{"compound": "rhombohedral Bi2Se3", "space_group": "R-3m", "system": "sheet, 2 layers", "method": "HSE06@PBE", "electron affinity [eV]": 4.9}
{"compound": "hexagonal ZrCl3", "space_group": "P6_3/mcm", "system": "neutral interstitial Cl, 24-atom cell", "method": "r2SCAN+D3(BJ)", "maximum atomic displacement in the host lattice [angstrom]": 0.895}
{"compound": "C15 HfZn2", "method": "r²SCAN", "lattice parameter along the a axis [angstrom]": 7.283, "experiment": "a = 7.32 Å (experimental value quoted from Drašner and Blažina)"}
{"compound": "TaSiC2", "space_group": "P63mc", "system": "neutral Si-on-C antisite (4-fold site), 32-atom cell", "method": "GGA-PBEsol", "average outward displacement of the defect's nearest neighbors [angstrom]": 0.316, "maximum atomic displacement in the host lattice [angstrom]": 0.728}
{"compound": "orthorhombic ordered Ge0.25Si0.75", "space_group": "Amm2", "system": "As incorporated on the Ge sublattice, under +0.75% of biaxial strain in the (11-20) plane, 1 in 8", "method": "LDA", "remark": "doubtful: it includes the strain energy of another functional's geometry", "substitution energy E_sub [eV]": 0.3}
{"compound": "Sb4S3Te3", "system": "sheet", "method": "PBE+D3(BJ)", "electron affinity [eV]": 4.7}
{"compound": "rhombohedral PdAu(11-20)", "space_group": "R-3m", "system": "7.0 Å film", "method": "rSCAN", "WF [eV]": 4.9}
{"compound": "trigonal AsSbCl3I3", "space_group": "P3", "method": "r2SCAN+rVV10", "theoretical minimum direct band gap [eV]": 2.996}
{"compound": "orthorhombic WMo2Si6(0 0 1)", "space_group": "C222", "system": "13.2 Å film", "method": "GGA-PBE", "WF [eV]": 4.2}
{"compound": "YGa2", "system": "(11-20) film, about 8 Å thick, with Li for the outermost Ga", "method": "optB88-vdW", "remark": "doubtful", "electronic DOS in a window of about ±0.2 eV centered on the Fermi energy [states/eV per atom]": 0.947}
{"compound": "rhombohedral ordered Ge0.5Si2.5N4", "space_group": "R-3m", "system": "neutral Ge on the Si site (4-fold site), 28-atom cell, from the pure elements", "method": "GGA-PBE", "remark": "doubtful: it includes the strain energy of another functional's geometry", "formation energy [eV]": 2.2}
{"compound": "monoclinic ordered In0.2Ga0.4Al0.4As", "space_group": "Cm", "method": "AM05", "remark": "doubtful: it includes the strain energy of another functional's geometry", "formation energy from the elements [eV per atom]": -0.3}
{"compound": "trigonal NbWS3Se", "space_group": "P3m1", "system": "Ta incorporated on the W sublattice, 1 in 4", "method": "PBE+D3(BJ)", "substitution energy E_sub [eV]": -0.6}
{"compound": "orthorhombic CrO3", "space_group": "Ama2", "method": "r2SCAN+D3(BJ)", "lattice parameter along the a axis [angstrom]": 5.722, "unit-cell edge length b [angstrom]": 8.303, "lattice parameter c [angstrom]": 4.688, "experiment": "a = 5.743, b = 8.557, c = 4.789 Å (diffraction, on the paper's own axes)"}
{"compound": "1T-HfS2", "space_group": "P-3m1", "system": "2D sheet, 4 layers", "method": "PBE0@PBE", "electron affinity [eV]": 4.5}
{"compound": "MgCuAl2", "system": "(001)-oriented slab, about 11 Å thick, with Tl for the outermost Al", "method": "r2SCAN+D4", "WF [eV]": 4.2}
{"compound": "SnZrF6", "space_group": "P2/c", "system": "sheet, 2 layers", "method": "rev-vdW-DF2", "theoretical minimum direct band gap [eV]": 4.137}
{"compound": "orthorhombic ordered NiSi0.5Ge0.5(0 1 0)", "space_group": "Pmc2_1", "system": "17.3 Å film", "method": "GGA-PBE", "surface energy [J/m^2]": 1.9}
{"compound": "monoclinic TiVP2Te6", "space_group": "C2", "method": "LDA", "electronic DOS in a window of about ±0.4 eV centered on the Fermi energy [states/eV per atom]": 0.660, "spin polarization around the Fermi energy [%]": 26.24, "maximum local spin moment [Bohr magnetons]": 1.788}
{"compound": "MgZnO2", "space_group": "Cm", "system": "Li substituting for Mg, under -2% of biaxial strain in the (10-10) plane, 25% Li", "method": "TASK", "total magnetic moment per cell [Bohr magnetons]": 0.996, "maximum local spin moment [Bohr magnetons]": 0.163}
{"compound": "ZrTiO4", "space_group": "I41/a", "system": "(001) surface, 10.4 Å film", "method": "GGA-PBEsol", "theoretical minimum direct band gap [eV]": 3.163, "experiment": "bulk ZrTiO4 (alloy, Pbcn): band gap 3.65 eV (diffuse reflectance at room temperature)"}
{"compound": "LiGe2N3", "space_group": "Cmc21", "system": "neutral Ge vacancy, 36-atom cell", "method": "HSE", "theoretical max. energy gap near EF [eV]": 1.884, "theoretical E_LUMO − E_HOMO [eV]": 0.917, "total magnetic moment per cell [Bohr magnetons]": 4, "maximum local spin moment [Bohr magnetons]": 1.178, "experiment": "undoped LiGe2N3 (Cmc21): band gap 4.16 eV"}
{"compound": "tetragonal ordered Hf0.25Ti0.75N", "space_group": "P4/mmm", "method": "GGA-PBE", "lattice parameter along the a axis [angstrom]": 3.076, "lattice parameter c [angstrom]": 8.660, "mass density [g cm⁻³]": 7.661, "mean nearest-neighbour distance [angstrom]": 2.104, "minimum nearest-neighbour distance [angstrom]": 2.042}
{"compound": "trigonal ordered CdS0.5Se0.5(11-20)", "space_group": "P3m1", "system": "4.3 Å film", "method": "LDA", "remark": "doubtful: it includes the strain energy of another functional's geometry", "surface energy [J/m^2]": 0.4}
{"compound": "NbCoTe2", "system": "2D sheet", "method": "revPBE", "WF [eV]": 4.3}
{"compound": "alpha-SnO", "space_group": "P4/nmm", "system": "In substituting for Sn, 1 in 16", "method": "PBE+D3(BJ)", "lattice parameter along the a axis [angstrom]": 3.820, "lattice parameter c [angstrom]": 4.741, "doped-site bond distance d_avg, averaged over the 4 nearest neighbours [angstrom]": 2.343, "per-atom volume change ΔV/V0 [%]": -1.102}
{"compound": "Pd2GeSi", "space_group": "P21", "system": "(001) surface, 5.4 Å film", "method": "GGA-PBE", "remark": "doubtful", "electronic DOS in a window of about ±0.2 eV centered on the Fermi energy [states/eV per atom]": 0.265}
{"compound": "Ru2GeSi", "space_group": "P4/mmm", "method": "GGA-PBE", "remark": "doubtful", "average Fermi velocity [10⁵ m/s]": 7.708}
{"compound": "tetragonal BiOBr", "system": "2D sheet, 1 layer", "method": "optB86b-vdW", "remark": "doubtful: it includes the strain energy of another functional's geometry", "formation energy from the elements [eV per atom]": -1.3}
{"compound": "orthorhombic Se(1 1 0)", "space_group": "Pbam", "system": "18.1 Å film", "method": "GGA-PBEsol", "remark": "doubtful", "electronic DOS in a window of about ±0.2 eV centered on the Fermi energy [states/eV per atom]": 0.440}
{"compound": "Si2SnC", "space_group": "P31m", "method": "GGA-PBEsol", "bulk modulus B [GPa]": 111}
{"compound": "trigonal Na2AgCu3Cl6", "space_group": "P31m", "method": "PET-OMat-S (machine-learned potential)", "G_Hill [GPa]": 6.81, "Young's modulus (Voigt–Reuss–Hill average) [GPa]": 19.06, "highest Γ-point phonon frequency of the simulation cell [cm-1]": 238.4, "energy relative to the composition-weighted average of AgCuCl2 and NaCuCl2 in their P3m1 forms [meV atom⁻¹]": -5.133}